Computed values

Task: estimate the r2SCAN meta-GGA result for rhombohedral PtSe [R3m, no. 160].
Answer: mass density 11.82 g/cm^3, ⟨d<sub>NN</sub>⟩ 2.475 angstrom, a-axis lattice constant 10.58 angstrom, cell parameter along the c axis 3.572 angstrom and average distance from the Se site to its 5 nearest neighbors 2.576 angstrom

Task: estimate the PET-OMAD-S+D3(BJ) (machine-learned potential) result for rock-salt barium telluride (P = 0.5 GPa).
Answer: orientation-averaged phonon thermal conductivity at 300 K 9.955 W/m·K and directionally averaged lattice thermal conductivity at 300 K without isotope scattering 10.16 W/m·K

Q: What does r2SCAN meta-GGA give for wurtzite ZnO [P63mc] (-1.5% biaxial strain in the (10-10) plane) (remark: without LO-TO splitting)?
A: The highest optical phonon frequency at Γ is 549 cm^-1.
Experiment gives ZnO (P63mc) a highest zone-centre phonon of 552 cm⁻¹ (the silent B1 mode, at 10 K, by inelastic neutron scattering, on a single crystal).

Task: estimate the DFT (PBEsol) result for monoclinic MgCd<sub>5</sub>S<sub>6</sub> [Cm, no. 8] (biaxially strained by -3.6% in the (010) plane) (remark: without LO-TO splitting).
Answer: highest optical phonon frequency at Γ 354 cm^-1

Q: What does DFT (PBEsol) give for rhombohedral Ta<sub>2</sub>W<sub>4</sub>Mo [R-3m, no. 166] (+1.6% [0001] uniaxial strain)?
A: The wavenumber of the lowest-lying optical phonon at the Brillouin zone centre (negative if imaginary) is 130.3 cm^-1.

Task: estimate the r2SCAN meta-GGA result for magnetite (ferrosoferric oxide) (under uniaxial strain of +3% in the [001] direction, other dimensions fixed) (remark: without LO-TO splitting).
Answer: highest optical phonon frequency at Γ 585 cm^-1
In the lab, unstrained Fe3O4 (inverse spinel, Fd-3m) shows a highest zone-centre phonon of 664.9 cm⁻¹ (A1g Raman mode, Raman spectroscopy).

Q: What does DFT (PBEsol) give for cubic ScRh<sub>3</sub>C [Pm-3m, no. 221]?
A: The polycrystalline longitudinal sound velocity is 6.390 km s⁻¹, the v<sub>t</sub> (polycrystal) is 3.313 km s⁻¹ and the Debye temperature from elastic constants is 466.5 K.

Q: What does r2SCAN meta-GGA give for cubic MgHfAu<sub>2</sub> [Fm-3m, no. 225]?
A: The wavenumber of the lowest-lying optical phonon at the Brillouin zone centre (negative if imaginary) is 68.35 cm^-1.